Simulation summary

At the r2SCAN level, monoclinic calcium fluorotitanate (C2/m, #12) shows a theoretical bandgap of 5.39 eV.

At the r²SCAN+D3(BJ)-ATM level, orthorhombic BaCaGa₄O₈ (Imm2, #44) (pressure: 10 GPa) shows a theoretical bandgap of 4.05 eV.

According to DD-RSH-CAM, rhombohedral BeHgZn₂S₄ (R3m, #160) (uniaxial strain ε = +1.5% along [1-100]) has a theoretical bandgap of 2.45 eV.

According to PBEsol, rhombohedral KInC₂O₆ (R-3, #148) (+0.8% equibiaxial strain in (0001)) has a theoretical bandgap of 3.42 eV.

At the HSE06 level, rhombohedral AgSiP (R3m, #160) shows a theoretical bandgap of 1.39 eV.

According to optB86b-vdW, tetragonal AlGe₂Sb (I-42d, #122) (-0.8% equibiaxial strain in (001)) (remark: doubtful: the gap is so narrow that the bands may be crossed or inverted) has a theoretical bandgap of 0.10 eV.

At the HSE06 level, tetragonal SrCaTiPtO₆ (I-4, #82) shows a theoretical bandgap of 2.59 eV.

According to WC, Ni3Ge (P63/mmc) has a theoretical bandgap of 0.00 eV.

At the PBEsol level, rhombohedral Ba₃Bi₂Se₆ (R-3m, #166) (at the lattice parameters of Sr₃Bi₂Se₆) shows a theoretical bandgap of 0.54 eV.

According to sX-LDA, M'-yttrium orthotantalate has a theoretical bandgap of 5.36 eV. In experiments on YTaO4 (P2/c), the band gap is 5.1 eV (powder, absorption edge and luminescence excitation).

At the GW (G₀W₀@r²SCAN) level, chalcopyrite ZGP (+2.4% equibiaxial strain in (001)) shows a theoretical bandgap of 1.67 eV. When unstrained ZnGeP2 (I-42d) is measured, the band gap is 2.0 eV (single crystal, absorption edge and electroreflectance).

According to HLE17, kesterite Cu2CdGeSe4 (I-4) has a theoretical bandgap of 0.45 eV. Measurements on Cu2CdGeSe4 (stannite, I-42m) find a band gap of 1.29 eV (300 K, indirect).